Simulation summary

Crystal, Space group, Case, Method, Result, observed
rock-salt strontium sulfide, -, -, optB88-vdW, lattice constant a 6.022 Å, a = 6.02 Å (cubic)
tetragonal Zr₂Co, I4/mcm, -, optB86b-vdW, m_spin(Zr) 0.00 μ_B; m_spin(Co) 0.00 μ_B, -
CaF2, Fm-3m, -, OFR2, atomic volume 13.2 Å^3/atom, volume 13.58 Å³/atom (diffraction)
MgBr2, P-3m1, -, r2SCAN-L, E_form -1.63 eV atom⁻¹, "formation enthalpy -519 kJ/mol, or -1.79 eV/atom (298 K)"
cubic ZnTe (zinc telluride), F4̄3m, r2SCAN+rVV10 optimized structure, HSE06 with spin-orbit coupling, calculated smallest direct gap 2.01 eV, band gap 2.3 eV (bulk)
RbBi2, Fd-3m, -, LDA, atomic volume 34.3 Å^3/atom, -
manganese aluminate spinel, -, -, r²SCAN, lattice constant a 8.195 Å, a = 8.26 Å (spinel)
Cu₂MnAl Heusler alloy, Fm3̄m, -, r²SCAN, net spin moment 0.94 Bohr magnetons per atom, saturation moment per atom 0.95 μB (moment per Mn)
monoclinic Zn₂P₂S₆ (zinc phosphorus trisulfide), C2/m, -, vdW-DF3-opt2, E_form -0.45 eV atom⁻¹, -
orthorhombic RbTiO(PO₄) (rubidium titanyl phosphate), Pna2₁, -, r2SCANh, orientation-averaged shear modulus G 56.8 GPa; isotropic modulus of elasticity E 141 GPa; ν (polycrystalline) 0.245; C11 171 GPa; C12 46.5 GPa; C13 51.2 GPa, -
hcp Hf, P63/mmc, -, GGA-PBE, C33 195 GPa; C44 53.3 GPa; C66 55.8 GPa, "C33 197 GPa (hexagonal, single crystal, 298 K), C44 55.7 GPa, C66 55.1 GPa (hcp, single crystal, 173 K, contains 4.1 mass% Zr)"
zircon-type terbium vanadate, -, -, RPBE, E_form -2.91 eV atom⁻¹, -